With revTPSS, we obtain for FeCoPdNi [Pmmm] a density of electronic states g(E) within roughly 0.4 eV on either side of the Fermi level of 0.646 states/eV per atom, a spin polarisation in the vicinity of the Fermi level of -52.06 % and a max. atomic spin moment ms of 2.913 μ_B. With PBEsol, we obtain for NiPd [P-6m2, No. 187] (1/1 SL) a density of electronic states g(E) within roughly 0.4 eV on either side of the Fermi level of 1.585 states/eV per atom, a spin polarisation in the vicinity of the Fermi level of -69.27 % and a max. atomic spin moment ms of 0.868 μ_B. With PBE+D3(BJ), we obtain for ordered ZrSe0.5Te1.5 [P3m1, No. 156] a density of electronic states g(E) within roughly 0.4 eV on either side of the Fermi level of 0.324 states/eV per atom. Calculations on Ru2NiPtGeSi3 [Pm, No. 6] (2/2 SL) with PBE yield a density of electronic states g(E) within roughly 0.4 eV on either side of the Fermi level of 0.295 states/eV per atom. Calculations on Ni3SeS [R3, No. 146] (1/1 SL) with PBE yield a density of electronic states g(E) within roughly 0.4 eV on either side of the Fermi level of 0.479 states/eV per atom. Calculations on Co3Ni3N2 [P321, No. 150] (1/1 SL) with SCAN yield a density of electronic states g(E) within roughly 0.4 eV on either side of the Fermi level of 0.768 states/eV per atom, a spin polarisation in the vicinity of the Fermi level of -34.95 % and a max. atomic spin moment ms of 1.249 μ_B. With PBE, we obtain for Cs2WBr6 [Fm-3m, No. 225] (remark: doubtful) a density of electronic states g(E) within roughly 0.4 eV on either side of the Fermi level of 0.811 states/eV per atom. Calculations on Ga2AlInN2As2 [P3m1, No. 156] (1/1 SL) with WC yield a density of electronic states g(E) within roughly 0.4 eV on either side of the Fermi level of 0.220 states/eV per atom. Calculations on fcc Ru with r2SCAN yield a density of electronic states g(E) within roughly 0.4 eV on either side of the Fermi level of 1.069 states/eV per atom, a ħω_p (directional average) of 10.57 eV and a mean ρ0 × λ over crystal directions of 3.559 10⁻¹⁶ Ω m². In experiments on Ru (P63/mmc), the product of resistivity and mean free path is 5.06 10⁻¹⁶ Ω m² (film, by Fuchs' model, Fuchs-Sondheimer fit of resistivity against thickness). Calculations on Hf4CN3 [C2/m, No. 12] with r2SCAN yield a density of electronic states g(E) within roughly 0.4 eV on either side of the Fermi level of 0.251 states/eV per atom. With PBEsol, we obtain for ordered Ti0.5Zr0.5N [P-6m2, No. 187] a density of electronic states g(E) within roughly 0.4 eV on either side of the Fermi level of 0.292 states/eV per atom. Calculations on BaNi2P2 [I4/mmm, No. 139] with r2SCAN yield a density of electronic states g(E) within roughly 0.4 eV on either side of the Fermi level of 0.676 states/eV per atom. Calculations on Heusler Co2FeGe [Fm-3m] with r2SCAN (remark: doubtful) yield a density of electronic states g(E) within roughly 0.4 eV on either side of the Fermi level of 0.226 states/eV per atom and a spin polarisation in the vicinity of the Fermi level of 38.12 %. Calculations on TaNbSe2Te2 [P3m1, No. 156] with LDA (remark: doubtful: the average over energy may be far from the value at the Fermi level itself, and can even change the other way) yield a density of electronic states g(E) within roughly 0.4 eV on either side of the Fermi level of 0.741 states/eV per atom. Calculations on CuZnO2 [P3m1, No. 156] with LDA (remark: doubtful) yield a density of electronic states g(E) within roughly 0.4 eV on either side of the Fermi level of 0.626 states/eV per atom. Calculations on Ba4BiSb [P4/mmm, No. 123] (2/2 SL) with r2SCAN yield a density of electronic states g(E) within roughly 0.4 eV on either side of the Fermi level of 0.537 states/eV per atom.